When AlInPSb (P21/m) (biaxial ε_∥ = -2%, (001) plane) is calculated with HSE06 hybrid DFT (remark: doubtful), the E_strain is 6.495 meV atom⁻¹.

When CoNi2PtSi4 (I4mm) (biaxial ε_∥ = +2.4%, (001) plane) is calculated with HSE06 hybrid DFT, the volume per atom is 12.1 Å3/atom.

We ran HSE06+BSE on CuMo2O8Zn (P-1) (at 16 GPa) and found that its binding energy of the first direct exciton is 2.197 eV.

We ran rMS-RPBEl on Hg3PbTe4 (Cm) (remark: doubtful: a label or description may not fit the structure that was computed) and found that its density of states within about 0.4 eV of the Fermi energy is 0.232 states/eV per atom.

We ran DFT-LDA on Pt4V (C2/m) and found that its computed energy band gap is 0.00 eV.

When Sb2Si3S9 (P63/m) (-2% biaxial strain in the (0001) plane) is calculated with rev-vdW-DF2, the computed E_g^dir is 1.885 eV.

When Cd3HfRh8 (P3m1) is calculated with r2SCAN+SOC, the density of states within about 0.4 eV of the Fermi energy is 0.719 states/eV per atom.

We ran DFT (PBEsol) on chalcopyrite cadmium tin phosphide (+5.4% [110]/[001] shear strain) (remark: doubtful: the gap is so narrow that the bands may be inverted) and found that its conduction-band effective mass is 0.04 m_e. In experiments on unstrained CdSnP2 (I-42d), the electron mass is 0.035 m_e (density-of-states).

When PbPd4Sc4Sn (P4/m) is calculated with r2SCAN meta-GGA, the unit cell dimension a is 7.620 Å, the unit cell dimension c is 3.323 Å, the crystal density is 8.017 g/cm^3 and the average nearest-neighbor distance ⟨d_NN⟩ is 2.804 Å.

We ran HSE06 hybrid DFT on CMg2NSn4 (P-3m1) (remark: doubtful: it includes the strain energy of another functional's geometry) and found that its formation energy from the elements is 0.56 eV per atom.

We ran MACE-MPA-0 (machine-learned potential) on A15 PtV3 (Pm-3n) (uniaxial strain ε = -3% along [111]) and found that its volume per atom is 13.7 Å3/atom. As measured, unstrained PtV3 (Pm-3n) has a volume of 13.95 Å³/atom (diffraction).

We ran rev-vdW-DF2 on BiInS3Sb2Te3 (Pm) and found that its computed E_g^dir is 0.383 eV.